TaNb2CN2 [No. 187] by DFT (PBE) => volume 11.1 Å3/atom
In2NiAg2Cu7 [Pmm2] by MACE-MPA-0 (machine-learned potential) => volume 14.5 Å3/atom
Zr3NbTi4Si8 [No. 25], +0.8% biaxial strain in the (010) plane by PET-MAD-S 1.6 (machine-learned potential) => volume 16.4 Å3/atom
TiMo [No. 65] by EAM (force field) (remark: doubtful: it relaxed to a cell whose proportions differ from the given one's by over 8%) => volume 16.5 Å3/atom
In3AlP2Bi2 [No. 160] by SevenNet-l3i5 (machine-learned potential) => volume 31.2 Å3/atom
Al4N3P [No. 156] by DFT (PBEsol) => volume 12.5 Å3/atom
Nb3W3Co6Pt [No. 8] by DFT (PBEsol) => volume 13.3 Å3/atom
TiGeO4 [No. 47], -1% uniaxial strain along [100] by rigid-ion Morse (force field) => volume 9.9 Å3/atom
Cs2Pb2Cl3I3 [No. 115], at 1.5 GPa by PBE+D3(BJ) => volume 41.4 Å3/atom
WPO5 [No. 62], +0.5% biaxial strain in the (001) plane by DFT (PBEsol) => volume 14.2 Å3/atom [measured: unstrained WPO5 (Pna21): volume 13.67 Å³/atom (diffraction)]
Hf3NbN4 [No. 166], -3% biaxial strain in the (0001) plane by DFT (PBE) => volume 11.1 Å3/atom
Sn2PtSe6 [No. 164], at 3 GPa by PET-OMat-S+D3(BJ) (machine-learned potential) => volume 21.9 Å3/atom
PbBi2TiO6 [No. 155], at 6 GPa by DFT (PBE) => volume 15.7 Å3/atom
CaVCrO4 [No. 74] by PET-OMat-S (machine-learned potential) => volume 12.5 Å3/atom
cubic CaMoO3 by DFT (PBE) => volume 12.4 Å3/atom [measured: CaMoO3 (Pnma): volume 11.84 Å³/atom (diffraction)]
GeSi2N4 [No. 160], at 8 GPa by GFN1-xTB (tight binding) => volume 9.1 Å3/atom
W2CoPt [No. 25] by EAM (force field) => volume 15.4 Å3/atom
ScAlO3 [I4/mcm] by DFT-LDA => volume 9.0 Å3/atom [measured: ScAlO3 (Pnma): volume 9.30 Å³/atom (283 K, diffraction)]
Pt2NiCu3 [No. 8] by EAM (force field) => volume 12.1 Å3/atom
antiperovskite Co3SnC, +2.4% biaxial strain in the (001) plane by WC => volume 11.4 Å3/atom
Rh [Fm-3m] by DFT (PBE) => volume 14.1 Å3/atom [measured: volume 13.75 Å³/atom (diffraction)]
ZrNiSn [P-62m] by r2SCAN meta-GGA => volume 17.8 Å3/atom [measured: ZrNiSn (F-43m): volume 19.04 Å³/atom (diffraction)]
PbTiN2 [No. 156] by PBE+D3(BJ) => volume 17.1 Å3/atom
Zr3Ge3N8 [No. 146] by DFT (PBE) => volume 13.8 Å3/atom
LiAg2H6 [No. 150] by PET-OMat-S (machine-learned potential) => volume 9.2 Å3/atom
ZrN [P63/mmc], -1.5% biaxial strain in the (0001) plane by PET-OMAD-S (machine-learned potential) => volume 11.5 Å3/atom [measured: unstrained ZrN (Fm-3m): volume 11.99 Å³/atom (diffraction)]
Bi2FeAlO6 [No. 146], -1.2% uniaxial strain along [1-100] by DFT (PBE) (remark: not the ground state) => volume 12.3 Å3/atom
PdSe [No. 84] by r2SCAN meta-GGA => volume 20.0 Å3/atom [measured: PdSe (P42/mbc): volume 19.50 Å³/atom (153 K, diffraction)]
CoFe3 [No. 123], +1.5% biaxial strain in the (001) plane by EAM (force field) => volume 11.6 Å3/atom
Cd4HgSe5 [P3m1], P3m1 order with 20% unlike pairs by r2SCAN meta-GGA => volume 29.1 Å3/atom
CaLa4HgSe8 [I-4] by DFT (PBE) => volume 26.8 Å3/atom
In2PAs [No. 156] by GFN1-xTB (tight binding) => volume 27.2 Å3/atom